DFT results

compound; space group; case; theory; remark; result; observed
PdNi3; Fm-3m, cubic; -; PBEsol; doubtful; magnetic moment 0.54 μB/atom; Ni0.75Pd0.25 (alloy, Fm-3m): saturation moment per atom = 0.59 μB
NiRu2; P-3m1; -; SevenNet-0 (machine-learned potential); -; B0 290 GPa; -
NiCu; P-6m2, hexagonal; -; PBEsol; -; formation enthalpy 0.03 eV per atom; -
Sc3InAlN5; Cm, monoclinic; -; PET-OMat-S (machine-learned potential); -; atomic volume 11.3 Å³ per atom; -
Ba2ZrSnO6; P4/mmm; -; AM05; -; theoretical energy band gap 2.34 eV; BaZr0.5Sn0.5O3 (alloy, Pm-3m): band gap = 4.2 eV (UV-vis diffuse reflectance at room temperature)
Ta2NbMoCo8; P3m1, trigonal; (0001) in-plane biaxial strain of +0.8%; PET-OMat-S (machine-learned potential); -; "strain energy 2.008 meV/atom; average in-plane stress (tensile positive) 3.150 GPa"; -
B2 CoAl; -; -; PBEsol; -; B0 195 GPa; bulk modulus = 162 GPa
Zr4WC5; R-3m, rhombohedral; +1.5% [0001] uniaxial strain; PBEsol; -; ⟨ε⊥⟩ -0.373 %; -
ZnPbO2; P4mm, tetragonal; +1.6% [110] uniaxial strain; rev-vdW-DF2; -; "length of lattice vector a 4.037 angstrom; unit cell dimension c 4.020 angstrom; ρ 7.720 g/cm^3; mean NN distance 2.129 angstrom; shortest Pb–X distance (X in the first shell) 2.383 angstrom; longest Pb–neighbour distance in the first coordination sphere 2.383 angstrom"; -
Li2TiGeO5; P4/nmm; at 5 GPa; rigid-ion Morse (force field); doubtful: it relaxed to a cell whose proportions differ from the given one's by over 8%; atomic volume 10.0 Å³ per atom; -
NaLiS2; P63/mmc; +0.75% biaxial strain in the (0001) plane; HSE06; -; theoretical direct gap Eg,dir 2.074 eV; -
Nb3TiO8; P-43m; -; MACE-MPA-0 (machine-learned potential); -; lowest Γ-point phonon frequency excluding acoustic modes (imaginary reported as negative) 87.03 cm-1; -
HfMn3Fe3Ge6; P2; -2% uniaxial strain along [100]; PBEsol; -; "N(E) within ~0.4 eV of EF 0.671 states/eV per atom; DOS spin polarization near EF -25.03 %; largest on-site spin moment 1.721 μ_B; strain energy 4.731 meV/atom; uniaxial tensile stress (negative in compression) -5.932 GPa"; -
SiO2; P6_322, hexagonal; (0001) in-plane biaxial strain of +2.4%; PBEsol; doubtful; hole eff. mass (directional harmonic avg.) 1.643 m_e; -
KSrVO4; Pnma, orthorhombic; -; rSCAN; doubtful; average electron effective mass 6.05 m_e; -
Y6ScInN8; C2/m, monoclinic; +0.75% [001] uniaxial strain; PBE; -; "hole eff. mass (directional harmonic avg.) 0.505 m_e; strain energy 0.605 meV/atom; uniaxial tensile stress (negative in compression) 1.935 GPa"; -
MgTl2As2; R-3m, rhombohedral; -; PBE; -; atomic volume 27.8 Å³ per atom; -
MnFe3; Pmm2, orthorhombic; -; PW91; -; formation enthalpy 0.12 eV per atom; -
ordered Al0.75In0.25P; P-43m, cubic; (001) in-plane biaxial strain of -0.5%; GLLB-SC; -; theoretical energy band gap 2.91 eV; -
Be2Si; Fm-3m, cubic; -; PBEsol; -; N(E) within ~0.2 eV of EF 0.140 states/eV per atom; -
NbFeP; F-43m, cubic; -; r2SCAN; -; "ρ 7.071 g/cm^3; mean NN distance 2.393 angstrom; length of lattice vector a 5.527 angstrom; avg. NN distance at the P site (4 neighbors) 2.393 angstrom"; -
MgZnGeSb2; P-6m2, hexagonal; -; PET-MAD-S 1.6 (machine-learned potential); without LO-TO splitting; ω_max(Γ) 243 cm-1; -
ordered PbTe0.5S0.5; Fmmm, orthorhombic; -; r2SCAN; -; "ρ 8.174 g/cm^3; mean NN distance 3.082 angstrom; length of lattice vector a 7.775 angstrom; lattice parameter b 10.56 angstrom; unit cell dimension c 11.37 angstrom; avg. 1NN shell distance (Pb site) 3.394 angstrom"; -
HfZrIr6B; P4mm, tetragonal; -; SevenNet-0 (machine-learned potential); without LO-TO splitting; ω_max(Γ) 427 cm-1; -